Simulation summary

Formula, Symmetry, System, Functional, Remark, Result, experiment
Si2CN4, No. 41, "Rh_Si defect, 25% Rh-doped", HSE06, -, lattice parameter a 5.619 Å; lattice constant b 14.11 Å; c 4.879 Å; avg. dopant–NN distance (4 neighbors) 1.938 Å; ΔV_atom/V_atom 2.889 %, -
AgKF6, No. 166, -, r2SCAN, -, lattice parameter a 7.542 Å; c 7.136 Å, -
GaInMgO4, No. 74, "Si_In defect, 1 out of 4", r2SCAN, -, lattice parameter a 5.979 Å; lattice constant b 6.105 Å; c 8.413 Å; avg. dopant–NN distance (6 neighbors) 1.839 Å; ΔV_atom/V_atom -3.172 %, -
SnPb6Te7, No. 148, "P_Te defect (next to 5 Pb and 1 Sn), 1 out of 14", r2SCAN, -, lattice parameter a 12.08 Å; c 11.26 Å; avg. dopant–NN distance (6 neighbors) 2.975 Å; ΔV_atom/V_atom -2.396 %, -
Mo3TaS7Te, No. 156, "P_S defect (site 1 of 7), 1 out of 28", r²SCAN+D3(BJ), -, lattice parameter a 3.255 Å; c 24.86 Å; avg. dopant–NN distance (3 neighbors) 2.449 Å; ΔV_atom/V_atom 0.033 %, -
In5Pt11, No. 10, -, r2SCAN, -, lattice parameter a 5.693 Å; lattice constant b 4.076 Å; c 11.40 Å, -
RuCs2O2Cl4, No. 139, -, HSE06, -, lattice parameter a 7.458 Å; c 9.944 Å; crystal density 3.246 g/cc; mean distance to the closest neighbouring atom 2.439 Å; minimum nearest-neighbour distance 1.693 Å, -
MnCoNiSe3, -, "Cl substituting for Se (next to 2 Mn and 3 Ni) in a sheet, 1 in 18", r2SCAN, doubtful, lattice parameter a 3.526 Å; lattice constant b 10.60 Å; thickness excluding van der Waals radii 3.873 Å; avg. dopant–NN distance (5 neighbors) 2.841 Å; per-atom area change ΔA/A_0 -0.215 %, -
Y3Se2, No. 166, -, r2SCAN, -, lattice parameter a 3.945 Å; c 29.68 Å; crystal density 5.289 g/cc; mean distance to the closest neighbouring atom 2.881 Å; minimum nearest-neighbour distance 2.854 Å, -
TaFeSr2O6, No. 225, "N_O defect, 1 out of 24", r2SCAN, not the ground state, lattice parameter a 7.942 Å; avg. dopant–NN distance (2 neighbors) 1.922 Å; ΔV_atom/V_atom -0.452 %, -
Sn3S3Se2Te, P1, "I substituting for Te, 1 in 4", r²SCAN+D3(BJ), -, lattice parameter a 3.789 Å; lattice constant b 6.259 Å; c 10.05 Å; avg. dopant–NN distance (3 neighbors) 3.063 Å; ΔV_atom/V_atom 0.972 %, -
ScYLa2O6, No. 146, "Ba_La defect (site 2 of 2), 1 out of 6", r2SCAN, -, lattice parameter a 5.961 Å; c 15.02 Å; avg. dopant–NN distance (6 neighbors) 2.660 Å; ΔV_atom/V_atom 1.718 %, -
Zn3Cu2Au3, No. 189, -, r2SCAN, -, lattice parameter a 7.009 Å; c 2.872 Å; crystal density 12.42 g/cc; mean distance to the closest neighbouring atom 2.582 Å; minimum nearest-neighbour distance 2.528 Å, -
molybdenum dioxide, No. 160, "Se_O defect (site 1 of 2), 1 out of 24", r²SCAN+D3(BJ), -, lattice parameter a 2.824 Å; c 15.77 Å; avg. dopant–NN distance (3 neighbors) 2.460 Å; ΔV_atom/V_atom 7.703 %, -
vysotskite (palladium(II) sulfide), -, "Mg_Pd defect (site 2 of 3), 1 out of 16", HSE06, -, lattice parameter a 6.509 Å; c 6.592 Å; avg. dopant–NN distance (4 neighbors) 2.481 Å; ΔV_atom/V_atom 1.398 %, -
Zn4S3Te, No. 115, -, PBEsol, -, lattice parameter a 3.928 Å; c 10.99 Å, -
Sn4AgAuPd2, No. 164, -, r2SCAN, -, lattice parameter a 4.191 Å; c 11.26 Å, -
cubic titanium monocarbide, -, "Cr_Ti defect, 1 out of 16", r2SCAN, -, lattice parameter a 4.309 Å; avg. dopant–NN distance (6 neighbors) 2.114 Å; ΔV_atom/V_atom -1.285 %, -
Al3GaIn2Sb6, No. 25, "Zn_Al defect (site 1 of 2), 1 out of 6", r2SCAN, -, lattice parameter a 4.434 Å; lattice constant b 13.23 Å; c 6.336 Å; avg. dopant–NN distance (4 neighbors) 2.648 Å; ΔV_atom/V_atom -0.540 %, -
V2HfSr3O9, No. 164, -, r2SCAN, -, lattice parameter a 5.554 Å; c 6.812 Å, -
Heusler GaMnCo2, No. 225, "As_Mn defect, 25% As-doped", PBEsol, -, lattice parameter a 5.664 Å; avg. dopant–NN distance (8 neighbors) 2.419 Å; ΔV_atom/V_atom 1.667 %, -
Zn3HgTe4, No. 160, "Sb_Te defect (site 4 of 4), 1 out of 16", r2SCAN, -, lattice parameter a 4.380 Å; c 43.49 Å; avg. dopant–NN distance (4 neighbors) 2.588 Å; ΔV_atom/V_atom -0.376 %, -
AgInTe2, I-42d, "Lu substituting for In, 1 in 8", r2SCAN, -, lattice parameter a 6.557 Å; c 12.80 Å; avg. dopant–NN distance (4 neighbors) 2.889 Å; ΔV_atom/V_atom 0.712 %, -
CuScMg2, No. 99, -, r2SCAN, -, lattice parameter a 3.156 Å; c 7.849 Å, -
Ga3In2As3Sb2, No. 8, "Sn_As defect (site 1 of 3), 1 out of 9", r2SCAN, -, lattice parameter a 14.23 Å; lattice constant b 4.258 Å; c 10.49 Å; avg. dopant–NN distance (4 neighbors) 2.643 Å; ΔV_atom/V_atom 1.218 %, -
Ti2ZrCaO7, No. 5, -, HSE06, -, lattice parameter a 6.674 Å; lattice constant b 9.125 Å; c 5.153 Å, -
technetium trichloride, No. 166, -, r²SCAN+D3(BJ), -, lattice parameter a 10.16 Å; c 20.47 Å, "a = 10.104, c = 20.12 Å (140 K, diffraction)"
PtSbS, No. 198, -, r2SCAN, -, lattice parameter a 6.242 Å, "a = 6.174 Å (ullmannite-type cubic, 300 K, powder X-ray diffraction)"
Co5Ni3, Cmmm, "Rh substituting for Co (site 1 of 3), 1 in 20", r2SCAN, -, lattice parameter a 6.973 Å; lattice constant b 7.129 Å; c 3.470 Å; avg. dopant–NN distance (12 neighbors) 2.527 Å; ΔV_atom/V_atom 1.265 %, -
HgCd2MgS4, No. 121, "As_S defect, 1 out of 16", r2SCAN, -, lattice parameter a 5.795 Å; c 11.91 Å; avg. dopant–NN distance (4 neighbors) 2.591 Å; ΔV_atom/V_atom 0.767 %, -
gallium antimonide, -, "Sn_Sb defect, 1 out of 16", r2SCAN, -, lattice parameter a 6.130 Å; avg. dopant–NN distance (4 neighbors) 2.613 Å; ΔV_atom/V_atom -0.080 %, -
Ni2PdSi4, No. 166, -, r2SCAN, -, lattice parameter a 3.670 Å; c 24.42 Å, -